Computed values

[PET-OMat-S (machine-learned potential)] W2MoSi6 (No. 21): B0 = 207 GPa
[rSCAN] ordered CsPbCl1.5Br1.5 (No. 115) (remark: doubtful: it includes the strain energy of another functional's geometry): energy relative to the Pmmm ordering = 6.901 meV/atom
[MACE-MPA-0 (machine-learned potential)] C49 titanium disilicide, ε = +2% along [010], all other strain components zero: energy relative to the unstrained structure = 3.752 meV/atom, applied uniaxial stress (σ > 0 for tension) = 4.127 GPa
[DFT (PBEsol)] iron (No. 225): DOS within ~0.2 eV of EF = 1.640 states/eV per atom, mean Fermi speed = 3.729 10⁵ m/s, spin polarization near the Fermi level = -8.89 %, VRH shear modulus G = 191.8 GPa, polycrystalline Young's modulus (Hill) = 467.9 GPa, stiffness matrix element C11 = 438.6 GPa; vs experiment: Fe (bcc, Im-3m): shear modulus 83 GPa, Young's modulus 197 GPa
[rev-vdW-DF2] AuTlAsCl (No. 156), under an applied pressure of 2 GPa: atomic volume = 29 Å³ per atom
[DFT (PBEsol)] indium disilicate (No. 12): average electron effective mass = 0.35 m₀
[r2SCAN meta-GGA] ordered Sn0.5Si0.5O2 (No. 216) (remark: doubtful): harmonic average of the effective mass of holes over crystal directions = 2.579 m₀
[HSE06@PBE] YTaO4 (P21/c): computed direct band gap = 5.747 eV; vs experiment: YTaO4 (C2/c): band gap 5.0 eV (transmittance)